MoP2S2 (P3m1), temperature: 300 | HSE06+D3 | BTE-predicted c-direction phonon thermal conductivity κph at room temperature in HSE06: 1.27 W/m·K
Y2Si7O2 (R-3m) | HSE06 hybrid DFT | computed energy band gap: 1.1 eV
Y2GeO5 (Pnma) | r2SCAN meta-GGA | G: 78 GPa | elastic modulus: 200 GPa
Ba2HfTaO6 (Fm-3m), (110) surface | r2SCAN+rVV10 | surface formation energy: 1.7 J m⁻²
LuYGaSbO7 (Imma) | G0W0@r2SCAN (with r2SCAN's spin-orbit coupling added) | smallest direct bandgap in single-shot GW (G₀W₀) with spin–orbit effects: 5.01 eV | computed difference between the direct and fundamental band gaps (G0W0+SOC): 0.00 eV
Ti3Mn3GaGe2 (titanium manganese gallium germanide) (P-62m) | r2SCAN meta-GGA | G: 72 GPa | elastic modulus: 179 GPa
Pb4SbP3 (P-3), (0001) surface | r2SCAN+rVV10 | surface formation energy: 0.2 J m⁻²
Sr-Lu-Bi compound Sr3LuBi3 (Pnma) | HSE06 hybrid DFT | computed Eg (direct): 1.56 eV
WO3 (P21/c), (100) surface | r2SCAN meta-GGA (remark: may be polar) | surface formation energy: 2.3 J m⁻²
MoF3 (molybdenum fluoride) (Pm-3m) | r2SCAN+U | bulk modulus B0: 102 GPa
rhombohedral Sb2Se3 (R-3m) | rev-vdW-DF2 | density: 5.87 g/cm³ | E_compound − E_competing phases: -42 meV per atom | N(EF): 0.00 per eV per atom; vs experiment: Sb2Se3 (Pnma): density = 5.81 g/cm³ (300 K)
As2SO8 (Cc) | r2SCAN+rVV10 | density: 4.40 g/cm³ | E_compound − E_competing phases: 55 meV per atom | E_coh: 4.08 eV atom⁻¹
Y-Cu-Al compound Y2Cu3Al5 (P4mm) | r2SCAN meta-GGA | net magnetic moment μ: 0.0 Bohr magnetons per atom
Ga3SbP2 (Imm2) | HSE06 hybrid DFT | computed energy band gap: 1.4 eV; vs experiment: Ga3SbP2 (alloy, F-43m): band gap = 1.7 eV (film, spectroscopic ellipsometry)
SrGd2ThAs4 (P2/c) | r2SCAN meta-GGA (remark: the magnetic order is undecided) | maximum on-site magnetic moment: 7.04 μ_B | μ_0M_s: 0.00 T | E(lowest non-FM order) − E(FM): -3 meV per magnetic atom
Li-Mg-Al compound LiMgAl6 (Fm-3m) | GGA-PBEsol | G: 39 GPa | elastic modulus: 98 GPa